Simulation summary

| crystal | space group | case | lab value | theory | remark | calculated bandgap [eV] |
|---|---|---|---|---|---|---|
| orthorhombic PtCu2 | Pnnm, #58 | cell parameters taken from PtGe2 | - | PBE | - | 0.00 |
| trigonal AlB3N4 | P3m1, #156 | -1% biaxial strain parallel to (11-20) | - | GW (G0W0 from PBE) | - | 5.06 |
| rhombohedral InAlO3 | R3c, #161 | uniaxial strain ∥ [1-100]: -0.75% | - | LDA | - | 2.42 |
| orthorhombic Sc5InN6 | Cmmm, #65 | +1% biaxial strain parallel to (100) | - | r²SCAN | - | 0.77 |
| orthorhombic BaTiO3 | - | -2% biaxial strain parallel to (001) | unstrained BaTiO3 (P4mm): band gap 3.1 eV (single crystal) | optB88-vdW | - | 2.12 |
| MoS3 | - | sheet, +1.5% uniaxial strain along a shortest lattice vector | - | PBE | doubtful: the cells may differ in a second way, such as a distortion that only some of them made, so their differences needn't come from the stated change | 1.07 |
| trigonal MgZnO2 | P3m1, #156 | under biaxial strain of -4.5% in the (0001) plane, other dimensions fixed | MgZnO2 (alloy, P63mc): band gap 4.5 eV (film) | HSE06@PBE | - | 3.86 |
| hexagonal VSi2 | - | -4.5% [11-20] uniaxial strain, lateral dimensions fixed | unstrained VSi2 (P6222): band gap 0 eV (a metal, no gap) | rev-vdW-DF2 | - | 0.00 |
| wurtzite BeTe | - | uniaxial strain ∥ [11-20]: +1.5% | unstrained BeTe (F-43m): band gap 2.8 eV | HSE06@PBE | - | 2.63 |
| orthorhombic InNbO4 | Cmmm, #65 | - | - | HSE06@PBE | - | 4.05 |
| hexagonal La2Pd4Ga3Al3 | P6/mmm, #191 | under biaxial strain of +2% in the (10-10) plane, other dimensions fixed | - | PBEsol | - | 0.00 |
| monoclinic SnSi3O8 | C2, #5 | +1% [001] uniaxial strain, lateral dimensions fixed | - | LDA | - | 3.49 |
| rhombohedral Sn2ZrTiO6 | R3m, #160 | - | - | PBE | - | 2.03 |
| hexagonal Ti4MoN5 | P-6m2, #187 | cell parameters taken from W4MoN5 | - | revPBE | - | 0.00 |
| orthorhombic BaHgGeSe4 | Ama2, #40 | +1.8% shear deformation between [001] and [010] | unstrained BaHgGeSe4 (Ama2): band gap 2.49 eV (powder) | HSE06@PBE | - | 2.22 |
| hexagonal Au3Ni3Sn2 | P-6m2, #187 | - | - | PBEsol | - | 0.00 |
| cubic NaTaO3 | Pm-3m | +4.5% shear strain between [110] and [001] | unstrained NaTaO3 (perovskite, Pnma): band gap 4.0 eV (powder, diffuse reflectance) | r²SCAN+SOC | - | 2.59 |
| rhombohedral GaSnN2 | R-3m, #166 | at 7.5 gigapascals | - | r²SCAN+rVV10 | - | 0.00 |
| tetragonal LiCdPO4 | I-4, #82 | +1.6% biaxial strain parallel to (110) | - | HSE06@PBE | - | 4.76 |
| rhombohedral SnSi11 | R3, #146 | +4.5% biaxial strain parallel to (0001) | - | HSE06 | doubtful: the step to a band edge, which was taken from another method's bands, may not hold here | 0.66 |
| hexagonal MoSSe | P6_3mc, #186 | - | MoSSe (P3m1): band gap 1.96 eV (film, 1 layer, 13 K, scanning tunnelling spectroscopy) | HSEsol | - | 1.18 |
| ZrSiO4 | F-43m | at 1.5 GPa | ZrSiO4 (amorphous) at ambient pressure: band gap 6.0 eV | SCAN | - | 5.41 |
| tetragonal RbPbI2Br | P4/mmm, #123 | at 3 gigapascals | - | SCAN | - | 1.05 |
| trigonal Mo2Se3Te | P3m1, #156 | uniaxial strain ∥ [11-20]: +1% | Mo2Se3Te (alloy, P63/mmc): optical gap 1.42 eV (1 layer, photoluminescence peak) | HSE06@PBE | - | 0.99 |